| formula | symmetry | system | experimental value | method | result |
|---|---|---|---|---|---|
| rhombohedral Mg2AsCl | R3m | +2.25% strain along the [0001] axis, no transverse cell relaxation | - | TASK | theoretical band gap 1.98 eV |
| monoclinic Si4CGe3 | Pm | uniaxially strained by +1.2% along [001] | - | PET-MAD-S 1.6 (machine-learned potential) | volume 18.6 Å³ per atom |
| wurtzite CdSe | P63mc | - | volume 28.05 Å³/atom (diffraction) | DFT (PBE) | volume 29.8 Å³ per atom |
| cubic palladium (Pd) | Fm-3m | +1% strain along the [111] axis, no transverse cell relaxation | - | GFN1-xTB (tight binding) | energy relative to the unstrained cell 1.116 meV/atom; uniaxial stress, positive in tension 1.702 GPa |
| δ1-molybdenum mononitride | - | uniaxially strained by -1% along [1-100] | - | r2SCAN meta-GGA | density of states within about 0.2 eV of the Fermi level 0.534 states/eV per atom; mean Fermi velocity 6.452 10⁵ m/s; energy relative to the unstrained cell 1.798 meV/atom; uniaxial stress, positive in tension -5.473 GPa |
| orthorhombic NbIr2RuO8 | Cmm2 | +1.6% strain along the [001] axis, no transverse cell relaxation | - | vdW-DF-cx | density of states within about 0.4 eV of the Fermi level 0.448 states/eV per atom; largest spin moment on one atom 0.001 μB |
| Ru2NiCu | Cm | on the lattice of Co2NiCu | - | DFT (PBE) | density of states within about 0.2 eV of the Fermi level 0.888 states/eV per atom; mean Fermi velocity 3.106 10⁵ m/s |
| monoclinic Ti8Si5Ge3 | Pm | uniaxially strained by +1% along [010] | - | MACE-MPA-0 (machine-learned potential) | energy relative to the unstrained cell 0.528 meV/atom; uniaxial stress, positive in tension 1.111 GPa |